{"compound": "LiSc₈N₄H₇F₂₀", "space_group": "P1, triclinic", "method": "DFT-r2SCAN", "shear modulus [GPa]": 28, "Young's modulus [GPa]": 63}
{"compound": "Mo₂NbCuSe₆", "space_group": "P6₃/mcm, hexagonal", "method": "r2SCAN+rVV10", "formation energy [eV/atom]": -0.72}
{"compound": "Pb2InTe2I", "space_group": "Cmcm", "method": "r2SCAN+rVV10", "shear modulus [GPa]": 12, "Young's modulus [GPa]": 31}
{"compound": "MoBi₂₃SbAs₇Te₂₄", "space_group": "Cm, monoclinic", "method": "r2SCAN+rVV10", "shear modulus [GPa]": 16, "Young's modulus [GPa]": 40}
{"compound": "GaVO4", "space_group": "I-4", "system": "(100) surface", "method": "the study of adsorption in HSE06+D4 (starting from r2SCAN's structures)", "adsorption energy of H by HSE06+D4 [eV]": -0.37}
{"compound": "LiInI2", "space_group": "I-42d", "method": "HSE06+D3", "formation energy [eV/atom]": -0.85}
{"compound": "Sc3HfCu8", "space_group": "P4/mmm", "method": "DFT-r2SCAN", "volume [Å³/atom]": 14.8}
{"compound": "W₂Ti₃Si₃", "space_group": "P6₃/mcm, hexagonal", "method": "DFT-r2SCAN", "shear modulus [GPa]": 90, "Young's modulus [GPa]": 235}
{"compound": "BeMg₂₆O₂₇", "space_group": "Fm3̄m, cubic", "method": "r2SCAN+rVV10", "shear modulus [GPa]": 135, "Young's modulus [GPa]": 321}
{"compound": "rock-salt hafnium nitride", "system": "(110) slab, slab: large", "method": "the study of adsorption in BEEF-vdW (on RPBE's structures)", "spread of the adsorption energy of H over BEEF-vdW's ensemble [eV]": 0.11, "spread of the adsorption energy of N over BEEF-vdW's ensemble [eV]": 0.40, "spread of the adsorption energy of H less that of N over BEEF-vdW's ensemble [eV]": 0.32}
{"compound": "indium arsenide", "space_group": "P4₂/mnm, tetragonal", "method": "r2SCAN+rVV10", "magnetic moment [μB/atom]": 0.00}
{"compound": "Mn₇Y₈LaO₂₄", "space_group": "P1̄, triclinic", "method": "r2SCAN+U", "volume [Å³/atom]": 11.9}
{"compound": "NaLa2Zr3", "space_group": "P-3m1", "method": "DFT-r2SCAN", "formation energy [eV/atom]": 0.16}
{"compound": "GaIr₃", "space_group": "Pm3̄m, cubic", "method": "DFT-r2SCAN", "magnetic moment [μB/atom]": 0.00}
{"compound": "Co₃CuLi₅Si₃O₁₂", "space_group": "Pc, monoclinic", "method": "r2SCAN+U", "volume [Å³/atom]": 10.3}
{"compound": "Sr15Cu(O2)16", "space_group": "C2/m", "method": "r2SCAN0", "density [g/cm³]": 4.80, "energy above competing phases [meV/atom]": 30}
{"compound": "SnPb₂Cu", "space_group": "I4/mcm, tetragonal", "method": "DFT-r2SCAN", "bulk modulus [GPa]": 52}
{"compound": "Sn₂Ni₃Sb", "space_group": "Immm, orthorhombic", "method": "DFT-r2SCAN", "formation energy [eV/atom]": -0.18}
{"compound": "Ba₂As", "space_group": "R3̄m, rhombohedral", "method": "r2SCAN+rVV10", "formation energy [eV/atom]": -1.08}
{"compound": "ZnBeO2", "space_group": "Pca21", "method": "DFT-HSE06", "volume [Å³/atom]": 9.0}
{"compound": "Be₂₄Sc₂C₉N₆", "space_group": "P3̄1m, trigonal", "method": "DFT-r2SCAN", "density [g/cm³]": 2.76, "energy above competing phases [meV/atom]": 47, "cohesive energy [eV/atom]": 5.43}
{"compound": "Ti₃SiN₂", "space_group": "P6₃/mmc, hexagonal", "method": "DFT-r2SCAN", "shear modulus [GPa]": 138, "Young's modulus [GPa]": 342}
{"compound": "ThCu₂Cs₂S₄", "space_group": "Pbam, orthorhombic", "method": "DFT-HSE06", "magnetic moment [μB/atom]": 0.00}
{"compound": "AlCaLi₂NaSiN₄", "space_group": "Pc, monoclinic", "method": "PBEsol ΔSCF, scaled to measurement", "estimated energy of Ce³⁺'s lowest 4f-5d absorption [eV]": 2.24}
{"compound": "WNbZrHf₂C₅", "space_group": "P6₃mc, hexagonal", "method": "DFT-r2SCAN", "volume [Å³/atom]": 11.8}
{"compound": "Si₁₉C₂₀", "space_group": "P31m, trigonal", "method": "DFT-r2SCAN", "shear modulus [GPa]": 205, "Young's modulus [GPa]": 474}
{"compound": "Ga₃InSb₃As", "space_group": "Pmn2₁, orthorhombic", "method": "r2SCAN+rVV10", "energy above competing phases [meV/atom]": 36}
{"compound": "IrBaSi₃", "space_group": "I4mm, tetragonal", "method": "DFT-r2SCAN", "bulk modulus [GPa]": 105}
{"compound": "Sc₃RbO₅", "space_group": "R32, rhombohedral", "method": "DFT-r2SCAN", "bulk modulus [GPa]": 119}
{"compound": "IrCu3", "space_group": "Pmmn", "method": "DFT-r2SCAN", "shear modulus [GPa]": 71, "Young's modulus [GPa]": 189}
{"compound": "Sc₁₀Cu₄Tl₅S₂₀", "space_group": "P1̄, triclinic", "system": "(132̄) slab", "method": "r2SCAN+rVV10", "surface energy [J/m2]": 0.60}
{"compound": "V₃Pb₄AgO₁₂", "space_group": "P3̄, trigonal", "system": "(21̄1̄1) slab", "method": "DFT-r2SCAN", "surface energy [J/m2]": 0.39}